Pb4SnSe2Te3 (I4mm) by HSE06 -> unit cell dimension a 4.492 Å, c-axis lattice parameter 32.05 Å, density 7.642 g cm⁻³, average nearest-neighbor distance 3.028 Å
In3Al2P3As2 (R3m, no. 160), 4 GPa by r2SCAN -> unit cell dimension a 4.036 Å, c-axis lattice parameter 49.66 Å, density 4.559 g cm⁻³, average nearest-neighbor distance 2.443 Å, shortest bond length from P to its first coordination sphere 2.322 Å, maximum first-shell bond length around phosphorus 2.527 Å
In8AlGaP6Sb4 (C2, no. 5) by HSE06 -> unit cell dimension a 6.071 Å, cell parameter along the b axis 30.40 Å, c-axis lattice parameter 6.071 Å, density 5.005 g cm⁻³, average nearest-neighbor distance 2.600 Å, conventional unit-cell parameter β 90.30 degrees
SrAg2GeS2Se2 (P1, no. 1) by r2SCAN -> unit cell dimension a 6.936 Å, cell parameter along the b axis 7.118 Å, c-axis lattice parameter 7.848 Å, density 5.127 g cm⁻³, average nearest-neighbor distance 2.445 Å, shortest bond length from S to its first coordination sphere 2.222 Å
BiSF (P3m1) by r²SCAN+D3(BJ) -> unit cell dimension a 4.009 Å, density 7.160 g cm⁻³, average nearest-neighbor distance 2.531 Å
HfCo4Ge6 (I-42m) by r2SCAN -> unit cell dimension a 6.138 Å, c-axis lattice parameter 8.524 Å, density 8.791 g cm⁻³, average nearest-neighbor distance 2.339 Å, shortest bond length from Hf to its first coordination sphere 2.781 Å, maximum first-shell bond length around hafnium 3.447 Å
W2Co2NiRh (C2, no. 5), biaxially strained by -1.6% in the (001) plane by r2SCAN -> unit cell dimension a 4.411 Å, cell parameter along the b axis 7.797 Å, c-axis lattice parameter 4.520 Å, density 14.46 g cm⁻³, average nearest-neighbor distance 2.539 Å, shortest bond length from Co to its first coordination sphere 2.528 Å
Hg3ZnS2Se2 (P3m1, no. 156), uniaxially strained by +0.5% along [1-100] by r2SCAN -> unit cell dimension a 4.177 Å, c-axis lattice parameter 13.90 Å, density 7.056 g cm⁻³, average nearest-neighbor distance 2.526 Å, shortest bond length from Zn to its first coordination sphere 2.449 Å, maximum first-shell bond length around zinc 2.493 Å
hexagonal lanthanum oxysulfide, biaxially strained by +1.5% in the (0001) plane by r2SCAN -> unit cell dimension a 4.115 Å, c-axis lattice parameter 6.866 Å, density 5.638 g cm⁻³, average nearest-neighbor distance 2.518 Å, shortest bond length from O to its first coordination sphere 2.382 Å, maximum first-shell bond length around oxygen 2.457 Å [measured: unstrained La2O2S (P-3m1): density = 5730 kg/m³; unstrained La2O2S (hexagonal, P-3m1): a = 4.051, c = 6.943 Å]
Cr3Fe (Cmcm, no. 63) by r2SCAN (remark: doubtful) -> unit cell dimension a 5.808 Å, cell parameter along the b axis 8.208 Å, c-axis lattice parameter 4.117 Å, density 7.168 g cm⁻³, average nearest-neighbor distance 2.512 Å, shortest bond length from Fe to its first coordination sphere 2.514 Å
Hf5Te4 (I4/m, no. 87), biaxially strained by +0.5% in the (001) plane by r2SCAN -> unit cell dimension a 10.76 Å, c-axis lattice parameter 3.764 Å, density 10.70 g cm⁻³, average nearest-neighbor distance 2.924 Å, shortest bond length from Te to its first coordination sphere 2.902 Å, maximum first-shell bond length around tellurium 3.100 Å
H6InGaN2F6 (Cm, no. 8), biaxially strained by -2% in the (001) plane by r2SCAN -> unit cell dimension a 9.536 Å, cell parameter along the b axis 5.579 Å, c-axis lattice parameter 5.797 Å, density 3.582 g cm⁻³, average nearest-neighbor distance 1.471 Å, shortest bond length from H to its first coordination sphere 1.020 Å
BiAs2SbSe2Te4 (Pm, no. 6) by r²SCAN+rVV10 -> unit cell dimension a 7.251 Å, cell parameter along the b axis 4.103 Å, c-axis lattice parameter 19.95 Å, density 6.478 g cm⁻³, average nearest-neighbor distance 2.787 Å, conventional unit-cell parameter β 97.19 degrees
Zr2AuGa3 (R-3m, no. 166), biaxially strained by +2.4% in the (11-20) plane by r2SCAN -> unit cell dimension a 5.371 Å, c-axis lattice parameter 13.22 Å, density 9.061 g cm⁻³, average nearest-neighbor distance 2.787 Å, shortest bond length from Zr to its first coordination sphere 3.074 Å, maximum first-shell bond length around zirconium 3.349 Å
C6H16Al2Cl4N2 (P-1), +1% uniaxial strain along [010] by HSE06+D3 -> unit cell dimension a 6.758 Å, cell parameter along the b axis 7.400 Å, c-axis lattice parameter 8.089 Å, density 1.498 g cm⁻³, average nearest-neighbor distance 1.310 Å, shortest bond length from Cl to its first coordination sphere 2.113 Å
thoreaulite (Ta2SnO6), 20 GPa by HSE06 -> unit cell dimension a 16.35 Å, cell parameter along the b axis 4.670 Å, c-axis lattice parameter 5.040 Å, density 10.04 g cm⁻³, average nearest-neighbor distance 1.966 Å, shortest bond length from Ta to its first coordination sphere 1.878 Å
C7H5P (Pc, no. 7), uniaxially strained by +0.5% along [010] by HSE06+D3 -> unit cell dimension a 4.031 Å, cell parameter along the b axis 5.798 Å, c-axis lattice parameter 13.96 Å, density 1.229 g cm⁻³, average nearest-neighbor distance 1.163 Å, shortest bond length from P to its first coordination sphere 1.715 Å
Ba2CoPtN (P4/mmm), at 4 GPa by r2SCAN -> unit cell dimension a 5.565 Å, c-axis lattice parameter 3.519 Å, density 8.269 g cm⁻³, average nearest-neighbor distance 2.475 Å
TiIrSi (Pnma, no. 62), 5 GPa by r2SCAN -> unit cell dimension a 6.208 Å, cell parameter along the b axis 3.828 Å, c-axis lattice parameter 7.170 Å, density 10.46 g cm⁻³, average nearest-neighbor distance 2.464 Å, shortest bond length from Si to its first coordination sphere 2.363 Å
In2B3N5 (I-4m2, no. 119), 8 GPa by r2SCAN -> unit cell dimension a 2.821 Å, c-axis lattice parameter 22.17 Å, density 6.252 g cm⁻³, average nearest-neighbor distance 1.758 Å, shortest bond length from In to its first coordination sphere 2.055 Å, maximum first-shell bond length around indium 2.090 Å
copper zinc germanium selenide (Cu2ZnGeSe4) (Pmn2_1, no. 31), biaxially strained by +0.8% in the (100) plane by r2SCAN -> unit cell dimension a 7.792 Å, cell parameter along the b axis 6.889 Å, c-axis lattice parameter 6.555 Å, density 5.484 g cm⁻³, average nearest-neighbor distance 2.408 Å, shortest bond length from Cu to its first coordination sphere 2.403 Å [measured: unstrained Cu2ZnGeSe4 (tetragonal stannite, I-42m): density = 5.5 g/cm³ (observed)]
C20H16Br2 (P-1, no. 2), biaxially strained by -0.75% in the (001) plane by HSE06+D3 -> unit cell dimension a 4.439 Å, cell parameter along the b axis 7.416 Å, c-axis lattice parameter 12.53 Å, density 1.722 g cm⁻³, average nearest-neighbor distance 1.180 Å, shortest bond length from C to its first coordination sphere 1.082 Å
C8H32N4O16P4 (I-4, no. 82), 2 GPa by r²SCAN+D3(BJ) -> unit cell dimension a 10.15 Å, c-axis lattice parameter 9.865 Å, density 1.842 g cm⁻³, average nearest-neighbor distance 1.168 Å, shortest bond length from N to its first coordination sphere 1.032 Å, maximum first-shell bond length around nitrogen 1.041 Å [measured: C8H32N4O16P4 (I-4) at ambient pressure: a = 10.746, c = 10.071 Å (diffraction structure refinement)]
WV2Se4Te2 (P3m1), no spin by rev-vdW-DF2 -> unit cell dimension a 3.385 Å, c-axis lattice parameter 20.16 Å, density 7.112 g cm⁻³, average nearest-neighbor distance 2.576 Å